crystal; space group; system; method; computed electronic band gap [eV]; expt.
W8Re; I4/mmm; on the lattice of Nb8Re; HSE12s; 0.00; -
9R-zinc monosulfide; -; -; HSE06 hybrid DFT; 3.33; ZnS (sphalerite, F-43m): band gap = 3.6 eV (at Γ)
C3S8; No. 2; at 3 GPa; TASK; 1.52; -
Ta4VWMn2; P4/mmm; +2% biaxial strain in the (001) plane; r2SCAN meta-GGA; 0.00; -
MnTe (manganese monotelluride); No. 194; +2% biaxial strain in the (0001) plane, other dimensions held; DFT-LDA; 0.00; unstrained MnTe (P63/mmc): band gap = 1.27 eV
BaSr2Ti3O9; No. 164; +2.4% biaxial strain in the (0001) plane; mBJ; 2.56; -
Hf4C2GeZn; P-6m2; -; optB88-vdW; 0.00; -
C10H14N4NiO10; P-1; -; vdW-DF-cx; 1.78; -
CaLu2O4; No. 227; -; r2SCAN meta-GGA; 4.22; -
WMo2; No. 2; at 10 GPa; optPBE-vdW; 0.00; -
MgNb2S4; No. 58; -; HSE06 hybrid DFT; 0.92; -
Ba2WCuO6; No. 139; -; r2SCAN meta-GGA; 0.55; -
KTaO3; Pm-3m; +1% biaxial strain in the (110) plane; DFT-LDA; 1.88; unstrained KTaO3 (Pm-3m): band gap = 3.5 eV (powder, diffuse reflectance)
Ti2Cu6B; No. 225; on the lattice of Ti2Ir6B; r2SCAN meta-GGA; 0.00; -
ordered Hg0.5Zn0.5Se; No. 8; +1.5% uniaxial strain along [11-20]; HSE12; 1.01; -
BaAg2ZrTeS2Se; No. 1; -; B3LYP; 2.55; -
TiSnS2Se2; No. 8; -2.4% uniaxial strain along [010]; HSE06+D3(BJ); 0.00; -
Ge2H12Al2N2; No. 14; -; HSE06 hybrid DFT; 4.43; -
Cu2ZnSnS3Se; Cc; +1% biaxial strain in the (001) plane; r2SCAN meta-GGA; 0.00; -
CaIn2; P63/mmc; +4.5% biaxial strain in the (11-20) plane; r2SCAN meta-GGA; 0.00; -
scheelite-type lutetium lithium fluoride; -; -; DFT (PBEsol); 7.16; band gap = 11.0 eV (scheelite)
Be2ZnSe2Te; No. 119; -; DFT (PBEsol); 2.00; -
C6H16O14; No. 2; -1.5% biaxial strain in the (001) plane, other dimensions held; HSE06+D3(BJ); 6.78; -
SrSbAsO6; P-31m; -; r2SCANh; 4.38; -
PdNi3Au3In3; P3m1; -2.4% biaxial strain in the (0001) plane; DFT (PBEsol); 0.00; -
C2H8IN; No. 12; at 4.5 GPa; HSE06+D3(BJ); 5.77; -
CdSiO3; P21/c; -2% uniaxial strain along [010]; HSE06 hybrid DFT; 4.43; unstrained CdSiO3 (P21/c): band gap = 5.1 eV (powder, 10 K, synchrotron UV-VUV luminescence excitation edge)
Pd4ZnAg2; No. 71; -; r2SCAN meta-GGA; 0.00; -
La4AsS7; No. 115; -; HISS; 0.00; -
MgSiS3; No. 15; -; B3PW91; 3.52; -
Al3B3N3SbP2; No. 157; +1.5% biaxial strain in the (0001) plane; DD-r2SCANH; 1.39; -
Ga7NP3As3; No. 160; at 1.5 GPa; r2SCAN meta-GGA; 0.00; -